Simulation summary

Calculations on HfSiC2 (P3m1) with MACE-MPA-0 (machine-learned potential) yield an atomic volume of 13.2 Å³/atom.
With SevenNet-l3i5 (machine-learned potential), we obtain for ordered Ga₀.₇₅Al₀.₂₅N (Cm) (biaxially strained by -3% in the (010) plane) an atomic volume of 11.0 Å³/atom.
Calculations on B1 KI with PBEsol yield an atomic volume of 43.1 Å³/atom. In experiments on KI (Fm-3m), the volume is 44.09 Å³/atom (diffraction).
Calculations on 8H-SiC (biaxially strained by +1.6% in the (0001) plane) with PBE yield an atomic volume of 10.9 Å³/atom. As measured, unstrained SiC (8-layer polytype, P63mc) has a volume of 10.34 Å³/atom (diffraction).
Calculations on CdHgSeTe (R3m) with PBEsol yield an atomic volume of 31.5 Å³/atom.
With PBE, we obtain for GeSi₂O₆ (C2) an atomic volume of 13.7 Å³/atom.
Calculations on Fe₂Pt₃Pd₃ (P4mm) (biaxially strained by -0.75% in the (001) plane) with EAM (force field) yield an atomic volume of 13.8 Å³/atom.
Calculations on A15 Nb₃Ge (biaxially strained by -1% in the (110) plane) with PET-OMat-S (machine-learned potential) yield an atomic volume of 17.1 Å³/atom. Experiment gives unstrained Nb3Ge (Pm-3n) a volume of 17.25 Å³/atom (diffraction).
With PBEsol, we obtain for ferroelectric LiTaO₃ (R3c) an atomic volume of 10.4 Å³/atom. In experiments on it, the volume is 10.56 Å³/atom (diffraction).
Calculations on K₃NaCr₂O₈ (P-3m1) with PET-OMat-S (machine-learned potential) yield an atomic volume of 16.7 Å³/atom. Measurements on it find a volume of 15.96 Å³/atom (diffraction).
With GFN1-xTB (tight binding), we obtain for CSi₃ (P3m1) an atomic volume of 16.3 Å³/atom.
With PBEsol, we obtain for Ga4AlPAs4 (R3m) (+2% biaxial strain in the (0001) plane) an atomic volume of 22.9 Å³/atom.
Calculations on ZnBi₂O₆ (Pmn2₁) (-2.4% uniaxial strain parallel to [010]) with MACE-MPA-0 (machine-learned potential) yield an atomic volume of 14.0 Å³/atom.
Calculations on AuBiCl₄ (Cmmm) with PBE+D3(BJ) yield an atomic volume of 28.8 Å³/atom.
With PBE+U, we obtain for Mn₇Co₅O₁₆ (C2) an atomic volume of 10.7 Å³/atom.
Calculations on In2HfSiO7 (Cm) with PET-OMat-S (machine-learned potential) yield an atomic volume of 14.0 Å³/atom.
With MACE-MPA-0 (machine-learned potential), we obtain for MgSiO₃ (C2/m) (biaxially strained by +2% in the (001) plane) an atomic volume of 9.6 Å³/atom. Measurements on unstrained MgSiO3 (Pbca) find a volume of 10.39 Å³/atom (diffraction).
Calculations on La₃Al (Pm-3m) with LDA yield an atomic volume of 29.3 Å³/atom.
With PET-OMat-S (machine-learned potential), we obtain for ZrWTi₂N₄ (P-3m1) an atomic volume of 10.6 Å³/atom.
With LDA, we obtain for TaNb₅Bi₆ (Cm) an atomic volume of 22.0 Å³/atom.
With r2SCAN, we obtain for RuCuAl₄ (Cmmm) (biaxially strained by -0.5% in the (100) plane) an atomic volume of 13.8 Å³/atom.
With PBEsol, we obtain for CuGaAl (Pmmm) an atomic volume of 16.0 Å³/atom.
With r²SCAN+D3(BJ), we obtain for BiSbTe₃ (P3m1) (external pressure of 1 GPa) an atomic volume of 32.8 Å³/atom.
With PBE, we obtain for Ge an atomic volume of 24.0 Å³/atom. When Ge (Fd-3m) is measured, the volume is 22.63 Å³/atom (298 K, diffraction).
With LDA, we obtain for W₂IrCo₅ (Amm2) (remark: doubtful) an atomic volume of 11.5 Å³/atom.
Calculations on BaCdF₄ (R-3m) with SevenNet-0 (machine-learned potential) yield an atomic volume of 17.2 Å³/atom.
Calculations on wurtzite CuI (P63mc) with GFN1-xTB (tight binding) yield an atomic volume of 29.7 Å³/atom. In experiments on it, the volume is 28.51 Å³/atom (diffraction).
With PET-OMat-S (machine-learned potential), we obtain for Mg2GeSiN4 (Pc) (+0.75% uniaxial strain along [100]) an atomic volume of 11.5 Å³/atom.
With PET-OMat-S+D3(BJ) (machine-learned potential), we obtain for KLaTi₂O₆ (P4/mmm) (biaxially strained by +1.2% in the (001) plane) an atomic volume of 12.2 Å³/atom.
With MACE-MPA-0 (machine-learned potential), we obtain for YSiGeNbS8 (I-4m2) (-1% biaxial strain in the (001) plane) an atomic volume of 22.2 Å³/atom.
Calculations on Janus SnSSe (P3m1) (biaxially strained by +1.5% in the (0001) plane) with PBE+D3(BJ) yield an atomic volume of 24.4 Å³/atom.
Calculations on ordered Zr₀.₅Ti₀.₅O₂ (P2₁/m) with SevenNet-l3i5 (machine-learned potential) yield an atomic volume of 11.4 Å³/atom.